Computed values

- Li2NiPb (space group F-43m): r2SCAN enthalpy of formation -0.20 eV per atom
- Bi2SeS2 (space group R-3m): HSE06 calculated smallest direct gap 1.35 eV
- KNi2CoO6 (space group P-31m): r2SCAN+U density ρ 4.02 g cm⁻³, E_hull (compound itself excluded from the hull) -35 meV/atom
- strontium nitride hydride (space group R-3m): G0W0 with spin-orbit coupling calculated VBM–CBM gap 2.98 eV
- ordered Cs0.5Rb0.5O (space group P6_3/mmc): r2SCAN magnetic moment 0.00 μB/atom
- tungsten dichloride dioxide (space group Cc): HSE06 calculated VBM–CBM gap 3.25 eV; vs lab value: band gap 2.8 eV (UV-vis diffuse reflectance)
- calcium lanthanum technetium silicide CaLaTc4Si4 (space group P4/nmm): r2SCAN atomic volume 17.9 Å³ per atom
- LiZnIn intermetallic (space group Pnma): r2SCAN solar absorptance of a flat surface 32 %, plasmonic FOM (−Re ε/Im ε) at 250 nm 2.42, reflectivity at 250 nm 77 %, daylight transmittance at a film thickness of 10 nm 13 %, absolute reflectance anisotropy between polarizations at 250 nm 9 points